Formula & Symmetry & System & Theory & Remark & Highest Γ-point phonon frequency [cm^-1] & lab value \\
\hline
Sn7Se2Te5 & C2/m & - & DFT-PBEsol & without LO-TO splitting & 131 & - \\
VW2 & C2/m & - & PET-OMat-S (machine-learned potential) & without LO-TO splitting & 282 & - \\
BeCd2S3 & I-4m2 & - & DFT-PBEsol & without LO-TO splitting & 520 & - \\
BaCu4As2 & Cmmm & +2.4% biaxial strain in the (100) plane, other dimensions held & DFT (r2SCAN) & without LO-TO splitting & 246 & - \\
NbMo & Imma & - & DFT-PBEsol & without LO-TO splitting & 257 & - \\
Al3GaC2O2 & Fmm2 & -0.8% uniaxial strain along [010] & DFT-PBEsol & without LO-TO splitting & 803 & - \\
VIr3 & Pm-3m & +3% uniaxial strain along [001] & hybrid DFT (HSE06) & without LO-TO splitting & 197 & - \\
MnCuP4 & P2/m & - & DFT-PBEsol & without LO-TO splitting & 456 & - \\
ZnIn2O2Se2 & C2 & - & DFT-PBEsol & without LO-TO splitting & 494 & - \\
CdZnSSe & P3m1 & - & DFT-PBEsol & without LO-TO splitting & 326 & - \\
Li3NbSe2Te2 & Cmm2 & - & hybrid DFT (HSE06) & without LO-TO splitting & 391 & - \\
AsOF & P-1 & - & rVV10 & without LO-TO splitting & 645 & - \\
CaPtSiGe2 & I4mm & - & PET-OMat-S (machine-learned potential) & without LO-TO splitting & 378 & - \\
Ni5SiAs & P4/mmm & +0.5% uniaxial strain along [001] & DFT-PBEsol & without LO-TO splitting & 328 & - \\
Sr4SbTe2Cl & I4/mmm & -2.4% biaxial strain in the (100) plane & DFT (r2SCAN) & without LO-TO splitting & 159 & - \\
MgHg3SeTe3 & R3m & - & PET-OMat-S (machine-learned potential) & without LO-TO splitting & 248 & - \\
InGa3P4 & P3m1 & -2.4% biaxial strain in the (10-10) plane & DFT (r2SCAN) & without LO-TO splitting & 404 & - \\
InAl2NSb2 & Cm & on the lattice of InGa2NSb2 & DFT-PBEsol & without LO-TO splitting & 630 & - \\
TaNbCuAl3 & R3m & +2% uniaxial strain along [1-100] & vdW-DF3-opt2 & without LO-TO splitting & 526 & - \\
RbAuICl & Cm & on the lattice of KAuICl & DFT-PBEsol & without LO-TO splitting & 328 & - \\
BeTe & P42/mnm & -2% uniaxial strain along [110] & DFT-PBEsol & without LO-TO splitting & 512 & BeTe (F-43m): highest zone-centre phonon 461 cm⁻¹ (film, Raman scattering) \\
SbAuNiSn & P3m1 & - & hybrid DFT (HSE06) & without LO-TO splitting & 214 & - \\
In2H2IBr3 & P3m1 & on the lattice of Sc2H2IBr3 & rVV10 & without LO-TO splitting & 879 & - \\
InGa2P3 & I-4m2 & - & DFT (r2SCAN) & without LO-TO splitting & 365 & - \\